We ran GGA-PBE on PtNiGeSi (space group P2$_1$/m) and found that its atomic volume is 15 A^3/atom.
We ran revPBE on MnWB$_2$ (space group Amm2) (remark: doubtful: it includes the strain energy of another functional's geometry) and found that its ΔH$_f$ is -0.4 eV per atom.
When Hf3TiO8 (space group Amm2) is calculated with GGA-PBEsol (remark: doubtful), the effective mass of electrons is 1.42 m₀.
Measurements on Ca2NH (Fd-3m) find a volume of 16.28 Å³/atom (293 K, diffraction). We ran GGA-PBE on calcium nitride hydride (space group P-3m1) and found that its atomic volume is 16 A^3/atom.